revPBE0 predicts that Rb$_{2}$TeCl$_{2}$Br$_{4}$ in #87 has a calculated E$_{gap}$ of 3.7 eV.
DFT (PBEsol) gives ordered LaSe$_{0.5}$S$_{1.5}$ in #44 a bulk modulus of 53 GPa.
DFT (PBEsol) predicts that CN in Pnnm (+1% biaxial strain in the (010) plane, other dimensions held) has an elastic strain energy of 3.911 meV atom⁻¹ and a mean biaxial stress (tension positive) of 10.63 GPa.
DFT (PBEsol) predicts that CdInPS in #160 has a formation energy per atom of -0.4 eV per atom.
DFT (PBEsol) predicts that SrNa6F8 in R-3 (on the lattice of SrAg6F8) (remark: doubtful: it relaxed to a cell whose proportions differ from the given one's by over 8%) has a calculated E$_{gap}$ of 5.2 eV.
HISS gives ordered Sc$_{0.8}$In$_{0.2}$N in #71 a calculated E$_{g}$^dir of 2.491 eV.
DFT (r2SCAN) gives Bi$_{2}$O$_{2}$Se in #139 (at 2.5 GPa) a wavenumber of the lowest-lying optical phonon at the Brillouin zone centre (negative if imaginary) of 48.40 cm⁻¹, a lattice thermal conductivity (κ$_{xx}$ + κ$_{yy}$ + κ$_{zz}$)/3 at 300 K of 2.935 W m-1 K-1, a κ$_{L}$ perpendicular to c at 300 K of 3.513 W m-1 K-1, a lattice thermal conductivity in the c direction at 300 K of 1.780 W m-1 K-1 and a lattice thermal conductivity (κ$_{xx}$ + κ$_{yy}$ + κ$_{zz}$)/3 at 300 K with one isotope per element of 2.955 W m-1 K-1. As measured, Bi2O2Se (I4/mmm) at ambient pressure has a thermal conductivity of 1 W/(m K) (polycrystal, 295 K, measured total). As measured, Bi2O2Se (I4/mmm) at ambient pressure has a thermal conductivity of 1.74 W/(m K) (single crystal, in the basal plane, 300 K, frequency-domain thermoreflectance) and a thermal conductivity of 0.92 W/(m K) (single crystal, along c, 300 K, frequency-domain thermoreflectance).
r2SCAN+SOC gives Y$_{2}$PtAg in #225 a cell volume per atom of 22 Å^3/atom.
DFT (PBEsol) gives CGe$_{2}$Si$_{2}$ in #160 a bulk modulus of 90 GPa.
DFT (r2SCAN) predicts that Cs2HgTe2 in I4/mmm has an electron effective mass m* of 0.42 mₑ.
DFT (LDA) predicts that Ta$_{2}$IrCo$_{3}$ in #166 has a total magnetic moment per atom of 0.3 Bohr magnetons per atom.
mBEEF gives Cs$_{2}$CaCdBr$_{6}$ in #225 (remark: doubtful) a hole eff. mass (directional harmonic avg.) of 1.531 mₑ.
hybrid DFT (HSE06) predicts that Cd$_{3}$Hg$_{2}$S$_{4}$Te in #44 (under biaxial strain of +3% in the (100) plane, other dimensions fixed) has a calculated E$_{g}$^dir of 0.472 eV.
optB88-vdW gives IrIn$_{2}$ in #225 a bulk modulus of 105 GPa.
DFT (r2SCAN) predicts that Sn$_{4}$Si$_{3}$C in #156 (+1.5% biaxial strain parallel to (0001)) has a cell volume per atom of 25 Å^3/atom.
DFT (r2SCAN) predicts that CsK$_{2}$YNb$_{2}$O$_{8}$ in #164 has a highest zone-center phonon frequency of the computed cell of 889.6 cm⁻¹.